DFT results

DFT-HSE06 run on Ru2FeAl (Fm-3m), -0.8% biaxial strain in the (110) plane (remark: not the ground state) finished: total magnetic moment per atom = 0.8 μ_B/atom
DFT-PBEsol run on tetragonal MnFeNi₄Ga₂ (P4/mmm), +3% uniaxial strain along [001] finished: total magnetic moment per atom = 0.9 μ_B/atom
DFT-PBEsol run on tetragonal CeGd₂In₃ (P4/mmm) finished: total magnetic moment per atom = 2.6 μ_B/atom
DFT-PBEsol run on orthorhombic FeAu₂In (Pmmm), +3% uniaxial strain along [100] finished: total magnetic moment per atom = 0.0 μ_B/atom
DFT-PBEsol run on hexagonal UIrAl (P6̄2m) finished: total magnetic moment per atom = 0.5 μ_B/atom [measured: saturation moment per atom = 0.32 μB (magnetization)]
MS0 run on tetragonal LiFeO₂ (lithium iron(III) oxide) (I4₁/amd), spins up-up-down-down finished: total magnetic moment per atom = 0.0 μ_B/atom
DFT-r2SCAN run on Gd2NiZn3 (Pmm2) finished: total magnetic moment per atom = 2.5 μ_B/atom
DFT-r2SCAN run on MnPd2In (Fm-3m), +3% biaxial strain in the (001) plane finished: total magnetic moment per atom = 1.1 μ_B/atom
DFT-r2SCAN run on rhombohedral Na₂Mn₃Cl₈ (R3̄m), spins up-up-down finished: total magnetic moment per atom = 0.4 μ_B/atom
TASK run on tetragonal Mg₂GdLi (I4/mmm) finished: total magnetic moment per atom = 0.0 μ_B/atom
DFT-PBEsol run on BaEuCu2Se2F2 (P4mm), -2% biaxial strain in the (001) plane finished: total magnetic moment per atom = 0.9 μ_B/atom
DFT (LDA) run on MnCu4Al5 (P4/mmm) finished: total magnetic moment per atom = 0.1 μ_B/atom
r²SCAN+SOC run on tetragonal SmSF (P4/nmm) finished: total magnetic moment per atom = 1.7 μ_B/atom
HISS run on alpha-nickel molybdate, +2.4% biaxial strain in the (001) plane, other dimensions held finished: total magnetic moment per atom = 0.3 μ_B/atom
DFT (LDA) run on tetragonal Co₂CuAl (P4/mmm) finished: total magnetic moment per atom = 0.5 μ_B/atom
DFT (LDA) run on tetragonal Fe₅GaSi₂ (I4/mmm) finished: total magnetic moment per atom = 0.3 μ_B/atom
DFT-HSE06 run on hexagonal Fe₄C₂AsSe (P6̄m2) (remark: doubtful: it relaxed to a cell whose proportions differ from the given one's by over 8%) finished: total magnetic moment per atom = 1.4 μ_B/atom
WC run on AlB2-type MnB2 (P6/mmm) (remark: not the ground state) finished: total magnetic moment per atom = 0.7 μ_B/atom [measured: saturation moment per atom = 0.0833 μB (AlB2 type, bulk magnetic measurements)]
DFT-r2SCAN run on monoclinic H₄CrO₂Cl₂ (C2/m), spins parallel finished: total magnetic moment per atom = 0.4 μ_B/atom
DFT-PBEsol run on rhombohedral GdNi₄Ga₂Al (R3̄m) finished: total magnetic moment per atom = 0.9 μ_B/atom
DFT-HSE06 run on tetragonal NdSCl (P4/nmm) finished: total magnetic moment per atom = 1.0 μ_B/atom
DFT-PBEsol run on tetragonal VMnPt₄Al₂ (P4mm), +0.75% shear strain between [100] and [001] finished: total magnetic moment per atom = 0.0 μ_B/atom
DFT-r2SCAN run on double perovskite LiLa₂OsO₆ finished: total magnetic moment per atom = 0.3 μ_B/atom
DFT-r2SCAN run on monoclinic V₃Te₄ (C2/m) finished: total magnetic moment per atom = 1.0 μ_B/atom